Calculated properties

InGeO₃ (space group P3̄1m) by evGW0 from r2SCAN -> minimum vertical QP gap in eigenvalue-only self-consistent GW with fixed W (evGW0) 3.97 eV
LiMgAs (space group F-43m) by evGW0 from r2SCAN -> minimum vertical QP gap in eigenvalue-only self-consistent GW with fixed W (evGW0) 3.18 eV
In₂ZnGeP₄ (space group I4̄2m) by evGW0 from r2SCAN -> minimum vertical QP gap in eigenvalue-only self-consistent GW with fixed W (evGW0) 1.85 eV
SnCaGeO₅ (space group P1̄) by evGW0 from r2SCAN -> minimum vertical QP gap in eigenvalue-only self-consistent GW with fixed W (evGW0) 5.63 eV
Zn₂CaP₂ (space group P3̄m1) by evGW0 from r2SCAN -> minimum vertical QP gap in eigenvalue-only self-consistent GW with fixed W (evGW0) 2.18 eV
In₂GeTe (space group I4̄2d) by evGW0 from r2SCAN -> minimum vertical QP gap in eigenvalue-only self-consistent GW with fixed W (evGW0) 0.48 eV
ordered Mg₀.₂₅Zn₀.₇₅O (space group Cm) by evGW0 from r2SCAN -> minimum vertical QP gap in eigenvalue-only self-consistent GW with fixed W (evGW0) 4.05 eV; vs experiment: Mg0.25Zn0.75O (alloy, P63mc): band gap = 3.83 eV (film, optical absorption)
Zn3MoN4 (space group Pmn21) by evGW0 from r2SCAN -> minimum vertical QP gap in eigenvalue-only self-consistent GW with fixed W (evGW0) 3.78 eV
Mg6SiO8 (space group Fm-3m) by evGW0 from r2SCAN -> minimum vertical QP gap in eigenvalue-only self-consistent GW with fixed W (evGW0) 8.77 eV
Sc3GaS6 (space group R3) by evGW0 from r2SCAN -> minimum vertical QP gap in eigenvalue-only self-consistent GW with fixed W (evGW0) 3.12 eV
CaO₂ (space group I4/mmm) by evGW0 from r2SCAN -> minimum vertical QP gap in eigenvalue-only self-consistent GW with fixed W (evGW0) 7.03 eV
SnMg₂GeP₄ (space group I4̄) by evGW0 from r2SCAN -> minimum vertical QP gap in eigenvalue-only self-consistent GW with fixed W (evGW0) 2.53 eV
chalcopyrite MgSiAs₂ by evGW0 from r2SCAN -> minimum vertical QP gap in eigenvalue-only self-consistent GW with fixed W (evGW0) 2.14 eV; vs experiment: optical gap = 1.83 eV (at an unstated temperature)
In5As3S3 (space group Pmm2) by evGW0 from r2SCAN -> minimum vertical QP gap in eigenvalue-only self-consistent GW with fixed W (evGW0) 1.23 eV
ordered Mg₀.₅Cd₀.₅Se (space group P4̄m2) by evGW0 from r2SCAN -> minimum vertical QP gap in eigenvalue-only self-consistent GW with fixed W (evGW0) 3.23 eV
chalcopyrite ZnSiAs₂ by evGW0 from r2SCAN -> minimum vertical QP gap in eigenvalue-only self-consistent GW with fixed W (evGW0) 1.98 eV; vs experiment: smallest direct gap = 2.12 eV (300 K, reflectance spectra)
Ti4SnO10 (space group P-1) by evGW0 from r2SCAN -> minimum vertical QP gap in eigenvalue-only self-consistent GW with fixed W (evGW0) 3.90 eV
In6Se7 (space group P21/m) by evGW0 from r2SCAN -> minimum vertical QP gap in eigenvalue-only self-consistent GW with fixed W (evGW0) 0.67 eV; vs experiment: smallest direct gap = 0.77 eV (300 K, microthermoreflectance)
Al₂CS (space group I4̄2d) by evGW0 from r2SCAN -> minimum vertical QP gap in eigenvalue-only self-consistent GW with fixed W (evGW0) 3.08 eV
In₂Ba₃O₆ (space group I4/mmm) by evGW0 from r2SCAN -> minimum vertical QP gap in eigenvalue-only self-consistent GW with fixed W (evGW0) 3.28 eV
SnGa₂Te (space group I4̄2d) by evGW0 from r2SCAN -> minimum vertical QP gap in eigenvalue-only self-consistent GW with fixed W (evGW0) 0.59 eV
SnGa₄Sb₂Se (space group I4̄2m) by evGW0 from r2SCAN -> minimum vertical QP gap in eigenvalue-only self-consistent GW with fixed W (evGW0) 0.56 eV
ScGa3N4 (space group Cm) by evGW0 from r2SCAN -> minimum vertical QP gap in eigenvalue-only self-consistent GW with fixed W (evGW0) 3.75 eV
Al₂CaP₂ (space group P6₃/mmc) by evGW0 from r2SCAN -> minimum vertical QP gap in eigenvalue-only self-consistent GW with fixed W (evGW0) 2.85 eV